AlO4W (Cmmm, no. 65), -2% biaxial strain parallel to (001)
functional: HSE06
volume: 10 Å³ per atom
experiment: unstrained AlO4W (C2/m): volume = 9.78 Å³/atom (diffraction)

CaGe2PtSi (I4mm, no. 107)
functional: PBEsol
resistivity times mean free path, ρλ (in the basal plane): 15.26 10⁻¹⁶ Ω m²
resistivity times mean free path, ρλ (along c): 18.16 10⁻¹⁶ Ω m²
Poisson's ratio (Hill average): 0.350
longitudinal speed of sound in a polycrystal: 4.448 km/s
transverse speed of sound in a polycrystal: 2.136 km/s
elastic Debye temperature: 269.1 K

KO2Tl (P-3m1, no. 164)
functional: r²SCAN
density: 7.140 g/cm³
mean distance to the nearest neighbour: 2.436 Å
lattice constant a: 3.404 Å
lattice constant c: 6.385 Å
mean distance from the Tl site to its 6 nearest neighbours: 2.326 Å

Al2Mg2Se5 (P-3m1, no. 164)
functional: HSEsol
calculated band gap: 2.1 eV

CdF6K2 (Fm-3m, no. 225), using the Rb2CdF6 cell parameters
functional: PBEsol
remark: without LO-TO splitting
highest zone-center phonon frequency: 465 cm⁻¹

GeHfO8Zr2 (I-4, no. 82)
functional: HSE06
calculated band gap: 5.9 eV

Sb4SeTe5 (C2/m)
functional: rev-vdW-DF2
formation energy: -0.2 eV per atom

Ba3S7Ti2 (I4/mmm, no. 139), using the Ba3Hf2S7 cell parameters
functional: TASK
calculated band gap: 0.4 eV